MS2 predicts that Cs2Sn2Cl3Br3 in Pmm2 has a hole mass (harmonic mean over directions) of 0.122 m_e.
MS2 predicts that the rubidium platinum carbide Rb2PtC2 in P-3m1 has a volume of 26.4 Å³ per atom. As measured, Rb2PtC2 (P-3m1) has a volume of 26.08 Å³/atom (diffraction).
MACE-MPA-0 (machine-learned potential) gives intermetallic TaNbCo4 in R-3m a volume of 12.8 Å³ per atom.
SevenNet-0 (machine-learned potential) gives the strontium ruthenium niobium oxide Sr2RuNbO6 in P4/mmm (uniaxially strained by +1% along [001]) an energy relative to the unstrained cell of 0.772 meV/atom and a uniaxial stress, positive in tension of 1.879 GPa.
MACE-MPA-0 (machine-learned potential) predicts that the titanium platinum silicide TiPtSi2 in P4/mmm has a volume of 13.8 Å³ per atom.
MS2 predicts that fluorite-type PtAl2 in Fm-3m has a density of states within about 0.2 eV of the Fermi level of 0.387 states/eV per atom and a mean Fermi velocity of 10.07 10⁵ m/s.
WC predicts that an isolated sheet of GaSe (gallium selenide) has an electron affinity of 3.81 eV.
DFT (PBEsol) gives intermetallic Co2PdNi2 in R-3m a lattice constant a of 2.538 Å, a lattice constant c of 30.67 Å, a density of 9.953 g/cm³, a mean distance to the nearest neighbour of 2.448 Å, a shortest distance from Pd to its first shell of neighbours of 2.538 Å and a longest distance from Pd to its first shell of neighbours of 2.627 Å.
r2SCAN meta-GGA predicts that the zirconium tungsten nitride ZrWN2 in P-6m2 (under 7.5 GPa pressure) has a volume of 10.7 Å³ per atom.
DFT (PBEsol) predicts that α-molybdenum diboride has a density of states within about 0.2 eV of the Fermi level of 0.485 states/eV per atom, a mean Fermi velocity of 6.566 10⁵ m/s, a shear modulus (Hill average) of 170.3 GPa, a Young's modulus (Hill average) of 434.2 GPa, an elastic constant C11 of 614.5 GPa and an elastic constant C12 of 138.2 GPa. As measured, MoB2 (phase not stated) has a Young's modulus of 569 GPa.
vdW-DF-C09 predicts that the tantalum tin platinum sulfide TaSnPt2S8 in P2/m has a computed band gap of 0.00 eV.
DFT (PBE) gives AsNa2PRe2 in P4mm ((001)-plane biaxial strain: -1.5%) a computed band gap of 0.00 eV.